First-principles data

| Crystal | Space group | Case | Functional | Remark | Highest optical phonon frequency at Γ [1/cm] | experiment |
|---|---|---|---|---|---|---|
| TaSnPtS6 | P3m1, trigonal | - | rev-vdW-DF2 | without LO-TO splitting | 361 | - |
| Tl3AsS3 | R3m, rhombohedral | shear strain of +4.5% between the [0001] and [11-20] directions | DFT (PBEsol) | without LO-TO splitting | 343 | unstrained Tl3AsS3 (R3m): highest zone-centre phonon 357 cm⁻¹ (powder, 77 K, infrared absorption) |
| A15 V3Si | Pm-3n, cubic | - | DFT (PBEsol) | without LO-TO splitting | 352 | - |
| Pb2LaIrO6 | R-3, rhombohedral | - | MACE-MPA-0 (machine-learned potential) | without LO-TO splitting | 611 | - |
| ordered Sn0.2Si0.8C | R3m, rhombohedral | - | DFT (PBE) | without LO-TO splitting | 902 | - |
| Li4Au3Cu3Ge2 | Cm, monoclinic | - | PET-MAD-S 1.6 (machine-learned potential) | without LO-TO splitting | 297 | - |
| HfGeO4 | Cmmm, orthorhombic | under biaxial strain of +3% in the (001) plane | SevenNet-l3i5 (machine-learned potential) | without LO-TO splitting | 701 | - |
| wurtzite AlN | P63mc | - | RPBE | without LO-TO splitting | 710 | AlN (F-43m): highest zone-centre phonon 646 cm⁻¹ (film, infrared spectroscopic ellipsometry) |
| Ca2TiNbO6 | P4/mmm, tetragonal | - | MACE-MPA-0 (machine-learned potential) | without LO-TO splitting | 611 | - |
| Mg2Cd2Se3Te | P3m1 | - | SevenNet-0+D3(BJ) (machine-learned potential) | without LO-TO splitting | 299 | - |
| ordered Mg0.5Zn0.5S | P-4m2, tetragonal | - | DFT-LDA | without LO-TO splitting | 360 | - |
| BiSbS2I2 | Pmn2_1, orthorhombic | +1% [100] uniaxial strain | SevenNet-0+D3(BJ) (machine-learned potential) | without LO-TO splitting | 281 | - |